DFT results

| Crystal | Space group | System | Theory | Remark | Result | expt. |
|---|---|---|---|---|---|---|
| Ca3Ag3P2As | P-62m | - | PBEsol+D3(BJ) | - | calculated band gap 0.00 eV | - |
| InGa5P3Sb2As | Pm | - | PBEsol | doubtful: the gap is so narrow that the bands may be inverted | hole mass (harmonic mean over directions) 0.068 m_e | - |
| beta-AgMgSb | P4/nmm | (100) facet, 6.7 Å thick layer | PBE | - | density of states within about 0.2 eV of the Fermi level 0.167 states/eV per atom | - |
| beta-NaFeO2-type MgSiN2 | - | (010) facet, 9.7 Å thick layer | LDA | doubtful: the k-points may have missed a band edge, or a crossing of bands | calculated band gap 2.93 eV | bulk MgSiN2 (wurtzite-type superstructure, orthorhombic, Pna21): band gap 5.6 eV (powder, X-ray absorption and emission spectroscopy) |
| ordered W0.5Mo0.5O3 | Pm | - | rev-vdW-DF2 | - | lattice constant a 3.842 Å; lattice constant b 3.740 Å; lattice constant c 7.290 Å | - |
| Fe2CoNi | P4/mmm | (110) facet, 6.2 Å thick layer | PBE | - | mean distance to the nearest neighbour 2.411 Å; distance between the film's outermost nuclei 4.190 Å; shortest distance between two atoms 2.353 Å | - |
| ordered Cd0.75Zn0.25Se0.25Te0.75 | R3m | neutral Te antisite on the Zn site, 32 atoms/cell | r2SCAN | - | calculated widest gap near the Fermi level 0.312 eV; calculated gap between filled and empty levels 0.312 eV | - |
| LiSbTiSnO6 | R3 | - | MACE-MPA-0 (machine-learned potential) | - | bulk modulus 89 GPa | - |
| LaOBiSeS | - | two-dimensional (2D) nanosheet | PBE | - | electron effective mass 0.13 electron masses | - |
| BiF3 | Pnma | (100) facet, 9.8 Å thick layer | PBEsol | doubtful: it includes the strain energy of another functional's geometry | surface energy 0.51 J/m² | - |
| ZnGeN2 | P21/c | (010) surface, 15.9 Å film | HSE06@PBE | - | electron affinity 3.91 eV | - |
| GeBiSbSe4 | R3m | - | HSE06 | - | calculated band gap 0.46 eV | - |
| ordered Mg0.5Zn0.5Se | P3m1 | neutral vacant Se site (next to 3 Mg and 1 Zn), 36 atoms/cell | PBE | - | mean outward shift of the defect site's first shell of neighbours -0.343 Å; largest shift of a host atom 0.760 Å | - |
| BiP | R3m | (11-20) facet, 12.2 Å thick layer | PBE+D3(BJ) | doubtful: it includes the strain energy of another functional's geometry | surface energy 0.84 J/m² | - |
| InAlO3 | R3m | neutral Al antisite on the In site, 35 atoms/cell | PBE | - | mean outward shift of the defect site's first shell of neighbours -0.189 Å; largest shift of a host atom 0.210 Å | - |
| ordered Cd0.5Hg0.5S | R3m | - | r2SCAN | - | calculated widest gap near the Fermi level 0.496 eV; calculated gap between filled and empty levels 0.496 eV | - |
| NbGeCSi | P3m1 | (11-20) surface, 5.5 Å film | PBE | - | surface energy 1.16 J/m² | - |
| KI | - | (001) slab, about 10 Å thick, with cesium in place of the outermost potassium | PBE+D3(BJ) | - | electron affinity 0.95 eV | - |
| TaGe2 | P3_212 | neutral Ta antisite on the Ge site, in the germanium-rich limit, using a cell of 27 atoms | PBE | doubtful: it includes the strain energy of another functional's geometry | formation energy 1.85 eV | - |
| ordered Cd0.25Zn0.75Se0.5Te0.5 | Cmm2 | - | PBE | - | formation energy -0.54 eV per atom | - |
| Cd2ZnS3 | P3m1 | Cd-site Hg (site 1 of 2), 1 in every 8 substituted | PBE | - | lattice constant a 4.072 Å; lattice constant c 10.07 Å; mean distance from the doped site to its 4 nearest neighbours 2.567 Å; change in volume per atom 0.221 % | - |
| hexagonal FeGe | P6/mmm | (10-10) surface, 14.3 Å film | PBE | - | mean distance to the nearest neighbour 2.450 Å; distance between the film's outermost nuclei 13.00 Å; shortest distance between two atoms 2.381 Å | - |
| ordered Mg0.5Cd0.5I1.5Cl0.5 | - | two-dimensional (2D) nanosheet | PET-MAD-S 1.6 (machine-learned potential) | - | energy of mixing from MgCdCl4 and MgCdI4 as such sheets 6.909 meV/atom | - |
| SnSSe | C2/m | - | PBE+D3(BJ) | - | volume 24.2 Å³ per atom | - |